[LDA] MnCoPdNi (space group Pmm2, No. 25): density of states within about 0.2 eV of the Fermi level = 1.579 states/eV per atom, mean Fermi velocity = 1.689 10⁵ m/s, spin polarisation near the Fermi level = 2.78 %, largest spin moment on one atom = 2.611 μB
[PBE+D3(BJ)] molybdenum mononitride (MoN) (space group I4/mmm, No. 139): density of states within about 0.2 eV of the Fermi level = 0.473 states/eV per atom, mean Fermi velocity = 4.646 10⁵ m/s
[LAK] CdSnPSb (space group R3m): density of states within about 0.2 eV of the Fermi level = 0.341 states/eV per atom
[Stillinger-Weber (force field)] CdHgSeTe (space group Pmm2): volume = 31 Å³/atom
[PBE] delta′-NbN (space group P63/mmc), +1% uniaxial strain along [0001]: density of states within about 0.2 eV of the Fermi level = 0.201 states/eV per atom, mean Fermi velocity = 4.314 10⁵ m/s, energy relative to the unstrained cell = 1.749 meV/atom, uniaxial stress, positive in tension = 5.427 GPa
[PBE] NiFe2C2 (space group Pnnm, No. 58): formation energy = 0.3 eV/atom
[RPBE] bcc iron: magnetic moment = 2.2 μB/atom [experimental value: saturation moment per atom = 2.22 μB (magnetization)]
[PBEsol] NaLiTa2O4 (space group P-3m1), -0.8% biaxial strain in the (0001) plane: energy relative to the unstrained cell = 2.098 meV/atom, mean in-plane stress, positive in tension = -4.394 GPa
[LAK] Sr2ZrVO6 (space group P4/mmm): magnetic moment = 0.1 μB/atom
[SevenNet-l3i5 (machine-learned potential)] ordered Hf0.5Zr0.5N (space group P4/mmm, No. 123), +2% biaxial strain in the (001) plane: volume = 12 Å³/atom
[PBE] TiIrO3 (space group R3, No. 146): density = 8.730 g/cm³, mean distance to the nearest neighbour = 1.993 Å, lattice constant a = 4.990 Å, lattice constant c = 15.25 Å, mean distance from the Ir site to its 6 nearest neighbours = 2.116 Å
[PBEsol] La4MnFe3Si4 (space group P-4m2, No. 115), +4.5% biaxial strain in the (110) plane: density of states within about 0.4 eV of the Fermi level = 0.976 states/eV per atom, spin polarisation near the Fermi level = -16.36 %, largest spin moment on one atom = 1.319 μB, energy relative to the unstrained cell = 32.44 meV/atom, mean in-plane stress, positive in tension = 5.449 GPa
[r2SCAN] NaTlZn2H6 (space group P4/mmm, No. 123), at 5 GPa: density of states within about 0.2 eV of the Fermi level = 0.060 states/eV per atom
[PBEsol] ordered Ge2.5Si0.5N4 (space group Pm, No. 6), -3.6% biaxial strain in the (001) plane: lattice constant a = 7.686 Å, lattice constant b = 2.944 Å, lattice constant c = 8.088 Å, density = 5.181 g/cm³, mean distance to the nearest neighbour = 1.783 Å, shortest distance from N to its first shell of neighbours = 1.735 Å
[PBEsol] CuCd3Zn4O8 (space group Cm, No. 8): volume = 13 Å³/atom
[PBE] RuRh4Al5 (space group P4/m, No. 83) (remark: doubtful: it includes the strain energy of another functional's geometry): formation energy = -1.0 eV/atom